DFT results

RPBE predicts that ordered inverse spinel In2MgO4 in #91 (compare: mixture) has a volume in RPBE of 13.33 Å³ per atom and a formation energy in RPBE of -1.715 eV per atom. RPBE predicts that Ti2HfO6 in #70 (compare: mixture) has a volume in RPBE of 12.83 Å³ per atom and a formation energy in RPBE of -3.001 eV per atom. RPBE gives Cu3Sb in #194 (compare: elements) a volume in RPBE of 15.60 Å³ per atom and a formation energy in RPBE of 0.066 eV per atom. Measurements on Cu3Sb (phase not stated) find a formation enthalpy of -2.5 kcal/mol (298 K). RPBE predicts that NiHfB2 in #63 (compare: mixture) has a volume in RPBE of 10.38 Å³ per atom and a formation energy in RPBE of -0.725 eV per atom. RPBE gives SnSO4 in #62 (compare: mixture) a volume in RPBE of 19.06 Å³ per atom and a formation energy in RPBE of -1.227 eV per atom. As measured, it has a volume of 13.87 Å³/atom (diffraction) and a formation enthalpy of -887 kJ/mol (298.15 K). RPBE gives Ru3ErSi2 in #74 (compare: mixture) (remark: 4f levels left out) a volume in RPBE of 16.22 Å³ per atom and a formation energy in RPBE of -0.646 eV per atom. RPBE gives B2 NiGa in Pm-3m (compare: structure) a volume in RPBE of 12.77 Å³ per atom and a formation energy in RPBE of -0.332 eV per atom. In the lab, NiGa (Pm-3m) shows a volume of 12.09 Å³/atom (diffraction) and a formation enthalpy of -89.7 kJ/mol (give or take 0.02, by high-temperature direct synthesis calorimetry). RPBE gives Zr6La7SrN14 in #148 (compare: mixture) a volume in RPBE of 15.48 Å³ per atom and a formation energy in RPBE of -1.263 eV per atom. RPBE gives Ta20N19 in R-3m (compare: mixture) a volume in RPBE of 11.27 Å³ per atom and a formation energy in RPBE of -0.923 eV per atom. RPBE gives MnSiAs2O6 in #2 (compare: mixture) a volume in RPBE of 18.70 Å³ per atom, a formation energy in RPBE of -1.626 eV per atom and a largest moment on an atom in RPBE of 3.95 μB. RPBE predicts that B2 PdAl in Pm-3m (compare: structure) has a volume in RPBE of 14.87 Å³ per atom and a formation energy in RPBE of -0.846 eV per atom. When PdAl (phase not stated) is measured, the formation enthalpy is -180 kJ/mol. RPBE gives BeK2SiS4 in #13 (compare: mixture) a volume in RPBE of 27.64 Å³ per atom and a formation energy in RPBE of -1.086 eV per atom. RPBE predicts that Ta6In3C4 in P-6m2 (compare: mixture) has a volume in RPBE of 15.29 Å³ per atom and a formation energy in RPBE of -0.395 eV per atom. RPBE gives CuNi3N in #221 (compare: elements) a volume in RPBE of 10.76 Å³ per atom, a formation energy in RPBE of 0.067 eV per atom and a largest moment on an atom in RPBE of 0.25 μB. RPBE predicts that CuSc2Si in #38 (compare: mixture) has a volume in RPBE of 18.94 Å³ per atom and a formation energy in RPBE of -0.537 eV per atom. RPBE predicts that LiYTe5 in Cmcm (compare: mixture) has a volume in RPBE of 38.01 Å³ per atom and a formation energy in RPBE of -0.718 eV per atom. RPBE gives Y4Te4I in #87 (compare: mixture) a volume in RPBE of 33.06 Å³ per atom and a formation energy in RPBE of -1.314 eV per atom. RPBE gives Hf3Lu2 in #63 (compare: mixture) a volume in RPBE of 25.67 Å³ per atom and a formation energy in RPBE of 0.033 eV per atom. RPBE gives NbPS in Immm (compare: mixture) a volume in RPBE of 16.68 Å³ per atom and a formation energy in RPBE of -0.753 eV per atom. Experimentally, it has a volume of 16.08 Å³/atom (diffraction). RPBE predicts that Ca3Ir2 in R-3 (compare: mixture) has a volume in RPBE of 26.09 Å³ per atom, a formation energy in RPBE of -0.186 eV per atom and a largest moment on an atom in RPBE of 0.00 μB. RPBE predicts that LiLaAg15Ga8Al7Se32 in P2 (compare: mixture) has a volume in RPBE of 26.95 Å³ per atom and a formation energy in RPBE of -0.571 eV per atom. RPBE gives hexagonal close-packed Al (compare: elements) a volume in RPBE of 16.96 Å³ per atom and a formation energy in RPBE of 0.031 eV per atom. In the lab, Al (Fm-3m) shows a volume of 16.60 Å³/atom (diffraction). RPBE predicts that WTi15Sc4N20 in #83 (compare: mixture) has a volume in RPBE of 10.12 Å³ per atom and a formation energy in RPBE of -1.461 eV per atom. RPBE predicts that TcTe7S4O27F in #1 (compare: mixture) has a volume in RPBE of 17.56 Å³ per atom, a formation energy in RPBE of -0.981 eV per atom and a largest moment on an atom in RPBE of 2.15 μB. RPBE predicts that SnTa4Hf2Sc4C8 in #10 (compare: mixture) has a volume in RPBE of 14.55 Å³ per atom, a formation energy in RPBE of -0.663 eV per atom and a largest moment on an atom in RPBE of 0.06 μB. RPBE gives SrB12O19 in #31 (compare: mixture) a volume in RPBE of 8.23 Å³ per atom and a formation energy in RPBE of -2.250 eV per atom. RPBE gives SnInI4 in #1 (compare: mixture) a volume in RPBE of 68.89 Å³ per atom and a formation energy in RPBE of -0.549 eV per atom. RPBE predicts that L21 HfCo2Si (compare: mixture) has a volume in RPBE of 13.52 Å³ per atom, a formation energy in RPBE of -0.521 eV per atom and a largest moment on an atom in RPBE of 1.07 μB. RPBE predicts that Al4Ag3Ta4C2 in #164 (compare: mixture) has a volume in RPBE of 15.90 Å³ per atom and a formation energy in RPBE of -0.333 eV per atom. RPBE gives alpha-TiO (compare: structure) a volume in RPBE of 11.12 Å³ per atom, a formation energy in RPBE of -2.334 eV per atom and a largest moment on an atom in RPBE of 0.00 μB. Measurements on TiO (C2/m) find a volume of 10.80 Å³/atom (diffraction) and a formation enthalpy of -542.7 kJ/mol (monoclinic, 298 K). RPBE predicts that Al2Y in #141 (compare: structure) has a volume in RPBE of 23.21 Å³ per atom and a formation energy in RPBE of -0.411 eV per atom. Experimentally, Al2Y (Fd-3m) has a formation enthalpy of -151 kJ/mol (298 K). RPBE gives LaCo3Ni2 in P6/mmm (compare: mixture) a volume in RPBE of 14.95 Å³ per atom, a formation energy in RPBE of -0.108 eV per atom and a largest moment on an atom in RPBE of 1.61 μB.